Within HSE06, a sheet of MoSSe is found to have a computed smallest direct gap of 2.038 eV. Within GW (G0W0 from PBEsol), orthorhombic perovskite barium titanate is found to have a computed smallest direct gap of 4.572 eV. Experimentally, BaTiO3 (tetragonal, P4mm) has a smallest direct gap of 3.13 eV (single crystal, 298 K, from k^2 extrapolation, optical absorption edge). Within HSE06@PBE, InGaS2 [R3m] (-1% biaxial strain in the (0001) plane) is found to have a computed smallest direct gap of 1.897 eV. A sheet of MoSeTe (+1.5% uniaxial strain in its plane, at right angles to a shortest lattice vector) was studied in revPBE, where its computed smallest direct gap equals 1.176 eV. ZnCdMg₂O₄ [P4mm] was studied in PW91, where its computed smallest direct gap equals 2.200 eV. WMoS4 [P-6m2] was studied in LDA, where its computed smallest direct gap equals 1.551 eV. Measurements on WMoS4 (alloy, P63/mmc) find a smallest direct gap of 1.85 eV (photoluminescence). Ga7AlP2As6 [R3] (+2.4% biaxial strain in the (0001) plane) was studied in HSE06, where its computed smallest direct gap equals 0.316 eV. ordered In₀.₃₇₅Sc₀.₆₂₅N [P3m1] was studied in LDA, where its computed smallest direct gap equals 0.874 eV. AgSrSH [P4/nmm] was studied in r²SCAN, where its computed smallest direct gap equals 1.755 eV. Sc₂AlN₃ [P3̄m1] was studied in LDA, where its computed smallest direct gap equals 1.747 eV. Zr₂GeSiO₈ [P4̄m2] was studied in PBE0@PBE, where its computed smallest direct gap equals 7.141 eV. ZnWO4 [P2/c] (+1% biaxial strain in the (001) plane) was studied in HSE06@PBE, where its computed smallest direct gap equals 4.701 eV. Bi₂SrBa₃O₉ [P3̄m1] was studied in r²SCAN, where its computed smallest direct gap equals 0.746 eV. Within PBEsol, an atomically thin sheet of Bi₂Sb₄Se₃Te₆ is found to have a computed smallest direct gap of 0.909 eV. B4 magnesium oxide was studied in HSE06@PBE, where its computed smallest direct gap equals 5.069 eV. Measurements on MgO (NaCl type, Fm-3m) find a band gap of 8.0 eV. Zn₃CdS₂Se₂ [P3m1] (+2.4% strain along the [11̄00] axis, no transverse cell relaxation) was studied in PBE, where its computed smallest direct gap equals 0.649 eV. YNbO4 [P-4m2] was studied in HSE03, where its computed smallest direct gap equals 3.162 eV. Experiment gives YNbO4 (C2/c) a band gap of 4.4 eV (transmittance). ZnCd₂S₃ [P3m1] was studied in HSE06@PBE, where its computed smallest direct gap equals 2.080 eV. Within HSE06@PBE, cubic SbRb₃ is found to have a computed smallest direct gap of 1.226 eV. Experiment gives it a band gap of 1.0 eV (cubic, Li3Bi type, p-type). Within HSE06+D3(BJ)-ATM, Cd₆S₄SeTe [P3m1] is found to have a computed smallest direct gap of 0.536 eV. vacancy-ordered double perovskite rubidium hexachlorostannate [Fm3̄m] was studied in HSE06@PBE, where its computed smallest direct gap equals 3.827 eV. Experiment gives it an optical gap of 4.42 eV (powder, diffuse reflectance). Within rev-vdW-DF2, SnSrBr₂I₂ [R3m] is found to have a computed smallest direct gap of 2.170 eV. Within PBEsol+U, AuReO4 [I41/a] is found to have a computed smallest direct gap of 0.950 eV. SnZrBa₂O₆ [P4/mmm] ((110) biaxial strain, ε_∥ = +2.4%, ε_⊥ = 0) was studied in HSE06@PBE, where its computed smallest direct gap equals 4.850 eV. When unstrained BaZr0.5Sn0.5O3 (alloy, Pm-3m) is measured, the band gap is 4.2 eV (UV-vis diffuse reflectance at room temperature). A sheet of CaH4MgO4 was studied in HSE03, where its computed smallest direct gap equals 4.626 eV. An atomically thin sheet of hafnium disulfide was studied in PBE, where its computed smallest direct gap equals 2.088 eV. SnGe3Si2N8 [Pm] (-1.5% uniaxial strain along [100]) was studied in HSE06@PBE, where its computed smallest direct gap equals 3.616 eV. ZnTe [F-43m] (+3% uniaxial strain along [110], other dimensions held) was studied in PBEsol, where its computed smallest direct gap equals 0.785 eV. Measurements on unstrained ZnTe (F-43m) find a band gap of 2.3 eV (bulk). Within PBE, an atomically thin sheet of Al₂NCl is found to have a computed smallest direct gap of 2.626 eV. Within GW (G0W0 from PBE), CdMgSSe [P3m1] is found to have a computed smallest direct gap of 2.987 eV. Within r²SCAN, orthorhombic perovskite lanthanum yttrium oxide is found to have a computed smallest direct gap of 5.086 eV. NaNbO3 [R3c] (-1.5% uniaxial strain along [0001]) was studied in HSE06@PBE, where its computed smallest direct gap equals 4.648 eV. When unstrained NaNbO3 (Pbcm) is measured, the smallest direct gap is 4.45 eV (295 K, spectroscopic ellipsometry).